Ti6PtIn in Pm-3 by DFT-r2SCAN => mean atomic volume 16.9 Å³ per atom
Li2Mn(CO3)(PO4) in P-1 by r2SCAN+U (remark: the magnetic order is undecided) => magnetization M 0.00 μ_B/atom
stannite Cu2CdSiTe4 by HSE06+D3 => calculated Eg 1.42 eV
Si2Se in Pmmn by DFT-HSE06 => calculated Eg (direct) 0.20 eV, bandgap calculated with spin–orbit coupling (SOC) 0.20 eV
CuAlGeS4 in I-4 by AFQMC on cohesion (against r2SCAN+rVV10) => AFQMC correction to the cohesive energy -0.08 eV atom⁻¹
CaSnSe2 in R-3m by DFT-HSE06 => calculated Eg (direct) 1.44 eV
Ba2GaSbS5 in Pnma by DD-r2SCANH with spin-orbit coupling => calculated Eg 3.46 eV
Hg2Mo2O7 in P2/c by G0W0@r2SCAN, before the exciton => one-shot GW bandgap before subtracting the exciton binding energy 3.73 eV
LaPdPtGa2(113) slab in P4/nmm by DFT-r2SCAN => surface formation energy 1.23 J m-2
Ti5Ga2C3(01-15) slab in R-3m by DFT-r2SCAN => surface formation energy 2.20 J m-2
ScMg2Zn in I4/mmm by DFT-r2SCAN => mean atomic volume 20.1 Å³ per atom
TiNb2C2 in R-3m by DFT-r2SCAN => formation energy from the elements -0.77 eV atom⁻¹
Ca2ZnN2 in I4/mmm by diffusion Monte Carlo on cohesion (with LDA's fixed nodes, against r2SCAN) => change in cohesive energy on going from DFT to diffusion QMC -0.39 eV atom⁻¹
defect chalcopyrite ZnIn2Te4 by r2SCAN+rVV10 => bulk modulus K 32 GPa
BeSiAsP in Cc by AFQMC on cohesion (against r2SCAN) => AFQMC correction to the cohesive energy 0.01 eV atom⁻¹
P2O3F4 in Cmcm by HSE06+D3 => magnetization M 0.00 μ_B/atom
Zn3In2O6 in P1 by DFT-HSE06 => calculated Eg (direct) 2.43 eV, bandgap calculated with spin–orbit coupling (SOC) 2.41 eV; vs observed: Zn3In2O6 (lamellar, wurtzite-type ZnO slabs interspersed with InO3 lamella, R-3m): band gap = 2.6 eV
HgSbP in I212121, (011) surface by DFT-r2SCAN => surface formation energy 0.30 J m-2
In3CrF6 in Pnnm by r2SCAN+U => shear modulus 9 GPa, elastic modulus 24 GPa
In4SnO7 in Pmn2_1 by G0W0@HSE06 => minimum direct energy gap Eg from HSE06-based G₀W₀ 3.82 eV, G0W0 offset of the lowest direct gap above the band gap (HSE06 starting point) 0.60 eV
NaSbI4 in P2/c by r2SCAN+rVV10 => mean atomic volume 39.1 Å³ per atom
Ba2PI in R-3m by DFT-r2SCAN => shear modulus 16 GPa, elastic modulus 39 GPa
Pb3O4 in Pbam by G0W0@r2SCAN => lowest direct QP gap from one-shot GW starting from r2SCAN 2.78 eV, r2SCAN-based G0W0 direct–fundamental gap difference 0.56 eV
P4N4F8 in P2_1/c by r2SCAN+rVV10 => shear modulus 7 GPa, elastic modulus 18 GPa
K2S2O7 in C2/c, (001) surface by DFT-r2SCAN => surface formation energy 0.25 J m-2
rutile SnO2 in P4_2/mnm by DFT-HSE06 => calculated Eg (direct) 2.82 eV; vs observed: band gap = 3.8 eV (rutile, powder, UV-vis-NIR diffuse reflectance)
SrInI3(041) slab in Cmcm by r2SCAN+rVV10 (remark: perhaps lowered by a distortion) => surface formation energy 0.22 J m-2
Ca4Sn3O10 in Cmce by r2SCANh => formation energy from the elements -2.33 eV atom⁻¹
Ba2Sr2Bi2O in I4/mmm by r2SCAN+rVV10 => calculated density 6.22 g/cm^3, formation energy ΔEcp relative to the most competing phases -49 meV atom⁻¹, E_coh 4.11 eV atom⁻¹
D03 Fe3Ga, double counting: fixed, bands: r2scan, kelvin: 600 by r2SCAN+DMFT at 600 K with a fixed double counting => share of the density of states projected onto magnetic ions at the poorer gap edge in dynamical mean-field theory (0 if there is no gap or a wide band sets it) 0.00 %, average long-lived magnetic moment of the Fe atoms from DMFT 1.39 Bohr magnetons
AgHg2GaTe4 in I-42m, (001) surface by r2SCAN+rVV10 => surface formation energy 0.25 J m-2
Li2SrSiO4 in I-42m by DFT-r2SCAN => mean atomic volume 11.1 Å³ per atom